formula; space group; case; measured; theory; remark; enthalpy of formation [eV/atom]
Ga2AlIn3N6; C2/m, No. 12; -; -; PET-OMat-S (machine-learned potential); -; -0.01
Cd6Zn3HgSe2Te8; C2; -; -; SevenNet-0 (machine-learned potential); -; -0.48
InSc2GaAl2N6; Cm; -; -; PBE; -; -1.00
GeBiInSe4; -; ultrathin sheet; -; optB88-vdW; doubtful: it includes the strain energy of another functional's geometry; -0.35
BiSbS3; -; ultrathin sheet; -; PBEsol; -; -0.32
CuZnPd2Ir4B4; P1, No. 1; -; -; rSCAN; doubtful: it includes the strain energy of another functional's geometry; -0.30
Lu3GaO6; R-3; -; -; PBE; doubtful: it includes the strain energy of another functional's geometry; -3.10
NiPdFeMn; P4mm, No. 99; -; -; SevenNet-0 (machine-learned potential); -; 0.07
pyrite-type palladium diantimonide; -; -; -; vdW-DF-C09; doubtful: it includes the strain energy of another functional's geometry; -0.27
InAlO3; R3c, No. 161; -; -; MACE-MPA-0 (machine-learned potential); -; -2.39
Ag2ScNaAs2; P-62m, No. 189; -; -; PBE; -; -0.54
VNbTa4C4; C2/m, No. 12; -; -; PET-OMat-S (machine-learned potential); -; -0.59
SnHfO4; Cmmm, No. 65; -; -; LDA; -; -2.93
sulvanite copper tantalum sulfide; -; -; -; PBE; -; -0.62
β-Si3N4; P63/m; -; formation enthalpy = -828 kJ/mol (powder, 298.15 K, fluorine combustion calorimetry); PBE; doubtful: it includes the strain energy of another functional's geometry; -1.00
Bi2MgO6; Pmn21, No. 31; -; -; PBE; doubtful: it includes the strain energy of another functional's geometry; -1.13
Hf8C5; R-3m, No. 166; -; -; LDA; -; -0.84
Al2Cs2As2O7; Imm2, No. 44; -; -; PBEsol; -; -2.19
Nb2Ta4TiHfC8; P-1, No. 2; -; -; r2SCAN; -; -0.84
AlGa5N3As3; Pm, No. 6; -; -; SCAN; doubtful: it includes the strain energy of another functional's geometry; -0.25
GeSi2O6; C222, No. 21; -; -; PBE; -; -2.37
FeSi-type chromium monosilicide; -; -; formation enthalpy = -53.3 kJ/mol (298 K, Knudsen effusion mass spectrometry); SevenNet-0 (machine-learned potential); -; -0.40
Na4SiGeO6; Cm; -; -; PBEsol; doubtful: it includes the strain energy of another functional's geometry; -2.11
Si3CGe2; P3m1, No. 156; -; -; PET-OMat-S (machine-learned potential); -; 0.32
MoZrP2; P-6m2, No. 187; -; -; PET-OMAD-S (machine-learned potential); -; -1.04
ZrSiN2F2; Fdd2, No. 43; -; -; SevenNet-l3i5 (machine-learned potential); -; -1.95
AuLuGe; P63mc, No. 186; -; -; PBE; -; -0.75
Ta4ZrC5; R-3m, No. 166; -; -; vdW-DF-C09; doubtful: it includes the strain energy of another functional's geometry; -0.81
MgZn2Te3; P3m1; -; -; PBEsol; doubtful: it includes the strain energy of another functional's geometry; -0.51
SnCa6GeO2; P4/mmm, No. 123; -; -; PBEsol; -; -1.66
Al3Ga3NiCoPt2; Pm, No. 6; -; -; LDA; -; -0.66
HgCdMgTe3; C222, No. 21; -; -; PET-MAD-S 1.6+D3(BJ) (machine-learned potential); -; -0.60